First-principles data

r2SCAN+rVV10 gives MnRbCs2Cl6 (space group No. 14) a volume of 31.6 Å³/atom.
r2SCAN meta-GGA predicts that AgIO3 (space group No. 148) has a volume of 16.4 Å³/atom. Experiment gives AgIO3 (Pca21) a volume of 15.94 Å³/atom (diffraction).
r2SCAN meta-GGA predicts that LuPS (space group P21/m) has a volume of 18.7 Å³/atom.
GGA-PBE gives AlKH4 (space group No. 88) a volume of 15.6 Å³/atom. In the lab, it shows a volume of 15.62 Å³/atom (diffraction).
GGA-PBE predicts that LuSF (space group No. 166) has a volume of 18.8 Å³/atom. In the lab, it shows a volume of 18.72 Å³/atom (diffraction).
r2SCAN+U predicts that Ni5K6F24 (space group No. 166) has a volume of 13.9 Å³/atom.
r2SCAN meta-GGA gives BeThN (space group Cmcm) a volume of 15.1 Å³/atom.
r2SCAN+U gives CoMg2LiO4 (space group No. 166) a volume of 9.2 Å³/atom.
r2SCAN+rVV10 gives tetragonal CoMg2H5 a volume of 7.9 Å³/atom.
r2SCAN+rVV10 gives ReClF4 (space group No. 8) a volume of 16.4 Å³/atom.
r2SCAN+rVV10 predicts that K2CrF6 (space group P63mc) has a volume of 13.9 Å³/atom.
rev-vdW-DF2 predicts that Ti2N2ICl (space group No. 25) has a volume of 18.7 Å³/atom.
r2SCAN+rVV10 gives ZrIBr (space group No. 166) a volume of 27.9 Å³/atom.
r2SCAN+rVV10 gives LuTlS2 (space group No. 194) a volume of 24.5 Å³/atom.
optB86b-vdW gives Ho2NBr3 (space group No. 12) a volume of 25.0 Å³/atom.
r2SCAN+rVV10 predicts that KN3 (space group No. 10) has a volume of 16.3 Å³/atom. As measured, KN3 (I4/mcm) has a volume of 16.62 Å³/atom (diffraction).
r2SCAN+U+rVV10 gives MnKO2 (space group No. 59) a volume of 13.0 Å³/atom.
r2SCAN meta-GGA predicts that SnVPd2 (space group No. 139) has a volume of 16.2 Å³/atom.
r2SCAN meta-GGA gives In8PdZr2 (space group No. 123) (NM calculation) a volume of 22.2 Å³/atom.
GGA-PBE predicts that A15 OsMo3 (space group No. 223) has a volume of 15.5 Å³/atom. As measured, OsMo3 (Pm-3n) has a volume of 15.33 Å³/atom (diffraction).
r2SCAN+U predicts that Rb3NiO6 (space group No. 2) has a volume of 19.8 Å³/atom.
r2SCAN+U predicts that FeCuTl2F6 (space group No. 139) has a volume of 14.9 Å³/atom.
r2SCAN meta-GGA gives YAg2 (space group P6/mmm) a volume of 22.0 Å³/atom.
r2SCAN meta-GGA gives NbRb2Br6Cl (space group No. 227) a volume of 36.5 Å³/atom.